DFT results

## MgLa2TiO6 (P2_1/c)
r2SCAN+rVV10 results
remark: doubtful: it includes the strain energy of another functional's geometry
ΔE_f: -3.64 eV/atom

## Ta7Al (Cmmm)
N12 results
remark: doubtful: the average over energy may be far from the value at the Fermi level itself, and can even change the other way
N(E) within ~0.2 eV of E_F: 1.152 states/eV per atom

## RbPBr6 (C2/m), ε_biax = -1.5% in the (001) plane
DFT-PBEsol results
V/N: 32.8 Å^3/atom

## Sb4Se3 (R-3m), under uniaxial strain of +2% in the [1-100] direction
DFT (LDA) results
V/N: 26.8 Å^3/atom

## Au2Cd (Immm)
DFT-r2SCAN results
remark: without LO-TO splitting
maximum zone-center phonon frequency (no LO-TO splitting): 125 cm-1

## Cs2NaRhF6 (Fm-3m)
DFT-r2SCAN results
theoretical density: 5.054 g/cc
average nearest-neighbor distance ⟨d_NN⟩: 2.256 angstrom
lattice parameter a: 8.727 angstrom
average distance from the Na site to its 6 nearest neighbors: 2.362 angstrom

## SrCa4CdTe6 (C2/m)
DFT-r2SCAN results
remark: without LO-TO splitting
maximum zone-center phonon frequency (no LO-TO splitting): 203 cm-1

## Li2Pb (Cmcm)
DFT-r2SCAN results
N(E) within ~0.2 eV of E_F: 0.248 states/eV per atom

## CaC4S4 (I4_1/amd)
DFT-r2SCAN results
ε_s: 8.4

## PbCd3Se3Te (Pmm2)
DFT-HSE06 results
calculated direct band gap: 2.240 eV

## Hf2S3Se (Pm)
DFT (LDA) results
remark: doubtful: it includes the strain energy of another functional's geometry
ΔE_f: -1.60 eV/atom

## Mg4Co (I4/m)
HSE12s results
N(E) within ~0.2 eV of E_F: 0.247 states/eV per atom

## CdHg2ZnS4 (Cm), under uniaxial strain of -1.5% in the [100] direction
GW (G0W0 from HSE06) results
calculated direct band gap: 1.506 eV

## Ti4Ni4In2SbP (I-4)
DFT-PBEsol results
remark: doubtful
harmonic mean of the directional hole effective masses: 0.734 m₀

## MgZn2N2 (P-3m1), +2% biaxial strain in the (0001) plane
DFT-r2SCAN results
out-of-plane strain normal to (0001): -1.776 %

## Cu2InAlS4 (I-42m)
HISS results
softest optical mode frequency at q = 0 (negative if unstable): 80.58 cm-1

## MoTaN (P4/nmm), fixed ZrTaN cell
WC results
calculated band gap E_g: 0.00 eV

## InGaAlP3 (Cm), on the lattice of InGaAlAs3
DSH results
calculated direct band gap: 1.837 eV

## Lu3AuO6 (P-1)
DFT-HSE06 results
softest optical mode frequency at q = 0 (negative if unstable): 90.70 cm-1

## V2MoFe (F-43m)
DFT-r2SCAN results
remark: doubtful
V/N: 13.5 Å^3/atom

## GaSBr (C2/m)
DFT (LDA) results
remark: doubtful
harmonic mean of the directional hole effective masses: 0.885 m₀

## Ba2MgB2O6 (C2/m)
PET-OMat-S (machine-learned potential) results
V/N: 13.0 Å^3/atom
observed: Ba2MgB2O6 (R-3m): volume 12.38 Å³/atom (diffraction)

## Mg2HgZn5Se8 (P3m1)
DFT (LDA) results
remark: doubtful: it includes the strain energy of another functional's geometry
ΔE_f: -0.71 eV/atom

## MgCu2SnTe4 (P-42m)
DFT-PBEsol results
B_0: 49 GPa

## YHfNi4Ga2 (P-6m2)
SevenNet-l3i5 (machine-learned potential) results
softest optical mode frequency at q = 0 (negative if unstable): 80.85 cm-1

## BeMgSe2 (P-4m2)
RPA@r2SCAN results
ΔE_f: -1.19 eV/atom

## Ba2InO3Br (P4/nmm)
DFT-r2SCAN results
remark: without LO-TO splitting
maximum zone-center phonon frequency (no LO-TO splitting): 577 cm-1

## cupric oxide (CuO) (P4_2/mmc), under uniaxial strain of -0.8% in the [100] direction
DFT-r2SCAN results
N(E) within ~0.2 eV of E_F: 0.557 states/eV per atom
mean Fermi velocity ⟨v_F⟩: 2.939 10⁵ m/s
strain energy: 0.380 meV atom⁻¹
uniaxial tensile stress (negative in compression): -1.370 GPa

## Zn4STe3 (R3m)
DFT-r2SCAN results
softest optical mode frequency at q = 0 (negative if unstable): 36.42 cm-1

## CaMg2N2O8 (P-3)
MACE-MPA-0 (machine-learned potential) results
ΔE_f: -1.42 eV/atom

## MgGa2SnO6 (R3)
DFT-PBEsol results
softest optical mode frequency at q = 0 (negative if unstable): 156.5 cm-1
average high-frequency dielectric constant: 4.279
long-wavelength refractive index n_∞ averaged over polarisation directions: 2.069
optical birefringence (extraordinary minus ordinary): -0.036

## LiCaAs (P-6m2)
DFT-HSE06 results
calculated band gap E_g: 0.84 eV